Within GGA-PBEsol, NbPt₂ (No. 71) is found to have an average volume per atom of 16 A^3/atom. In the lab, it shows a volume of 15.60 Å³/atom (diffraction). Within LDA, LaZrMn4 (F-43m) (1 + 1 superlattice) (remark: doubtful) is found to have a ΔEf of 0.2 eV atom⁻¹. Within GGA-PBEsol, HfPtCo₂Ni₂ (No. 44) (superlattice period 3 + 3) is found to have an average distance d_avg from Co to the 6 nearest atoms of 2.358 Å. Within r²SCAN+SOC, Ti3Sn (Cmcm) (remark: doubtful: it includes the strain energy of another functional's geometry) is found to have a ΔEf of -0.3 eV atom⁻¹. Within r²SCAN, La₂FeRuGe₂ (No. 11) (superlattice period 2 + 2) is found to have a Debye temperature derived from elastic moduli of 262.0 K. KAuAl₂O₄ (No. 164) (superlattice period 2 + 2) was studied in GGA-PBEsol, where its ΔEf equals -2.1 eV atom⁻¹. CdPbZr₆ (No. 123) (superlattice period 1 + 1) was studied in r²SCAN, where its DOS within ~0.4 eV of EF equals 0.904 states/eV per atom. Within PET-OMat-S (machine-learned potential), Co2CuPtNi2Si6 (Pc) (2 + 2 superlattice) is found to have an average volume per atom of 14 A^3/atom. CrFePt₆ (No. 51) (superlattice period 2 + 2) was studied in GGA-PBEsol, where its ΔEf equals -0.2 eV atom⁻¹. Sc₂VPO₈ (No. 119) (superlattice period 1 + 1) was studied in WC, where its calculated bandgap energy equals 2.8 eV. Experimentally, ScV0.5P0.5O4 (alloy, I41/amd) has a band gap of 3.46 eV (295 K, diffuse reflectance). Within PET-OMAD-S (machine-learned potential), ZnHgAs2P2 (P2221) (2 + 2 superlattice) is found to have an average volume per atom of 21 A^3/atom. cubic BaSnO3 (Pm-3m) was studied in HSE, where its calculated bandgap energy equals 2.5 eV. Measurements on BaSnO3 (Pm-3m) find a band gap of 2.95 eV (cubic perovskite, single crystal, optical transmission).